Simulation summary

When C11H5N3O4 [P-1] is calculated with r²SCAN+rVV10, the volume is 10.7 Å³/atom. As measured, it has a volume of 11.46 Å³/atom (295 K, diffraction).

We ran r²SCAN on GdCu₂Zn₃ [P6/mmm, No. 191] and found that its volume is 15.8 Å³/atom.

We ran r²SCAN on Y3Mg2Ag3 [Immm] and found that its volume is 23.7 Å³/atom.

We ran r²SCAN on La2Au3Si3 [Pmmn] and found that its volume is 21.0 Å³/atom.